Computed values

Ta₇Ti (space group P4/mmm) (+2% uniaxial strain along [001], other dimensions held) was studied in r²SCAN, where its computed band gap equals 0.00 eV.
Within r2SCAN+D3(BJ), Ta₂Te₃ (space group C2/m) (-1.5% uniaxial strain along [010], other dimensions held) is found to have a density of states within about 0.2 eV of the Fermi level of 0.398 states/eV per atom, an energy relative to the unstrained cell of 2.599 meV/atom and a uniaxial stress, positive in tension of -1.738 GPa.
NbP₂Zr (space group P-6m2) (at 5 GPa) was studied in GGA-PBEsol, where its volume equals 16.3 Å³ per atom.
H4NiNBr3 (space group P63) was studied in GGA-PBEsol, where its volume equals 15.7 Å³ per atom.
BaSiZn₂ (space group R3m) was studied in HSEsol, where its computed band gap equals 0.00 eV.
Within PET-OMAD-S (machine-learned potential), Ag₃P₁₁ (space group Cm) (at 1.5 GPa) is found to have a volume of 19.3 Å³ per atom. Experiment gives Ag3P11 (Cm) at ambient pressure a volume of 20.31 Å³/atom (diffraction).
Within r²SCAN, Ac₂BrIO₈Sc₄ (space group I4/mmm) is found to have a formation energy of -3.29 eV per atom.
TiFe2Ga5 (space group I4/mmm) was studied in r²SCAN, where its density equals 7.462 g/cm³, its mean distance to the nearest neighbour equals 2.630 Å, its lattice constant a equals 3.787 Å, its lattice constant c equals 15.77 Å and its mean distance from the Fe site to its 12 nearest neighbours equals 2.644 Å.
Within r²SCAN, Pd6SiC2 (space group P-6) (on the lattice of Ti6SiC2) is found to have a density of states within about 0.2 eV of the Fermi level of 0.258 states/eV per atom.
Within GGA-PBEsol, yttrium disulfide (YS₂) (space group P4₂/mnm) is found to have a reflectance at 589 nm of 4.384 %, a refractive index at 589 nm of 1.411, an extinction coefficient at 589 nm of 0.300, a refractive index at 193 nm of 2.153 and an extinction coefficient at 193 nm of 1.195.
Within MACE-MPA-0 (machine-learned potential), Co₄GaMg₃ (space group P4/mmm) is found to have a bulk modulus of 98 GPa.
Within r2SCAN+SOC, Hf3Pd2Pb3 (space group P-62m) is found to have a formation energy of -0.29 eV per atom.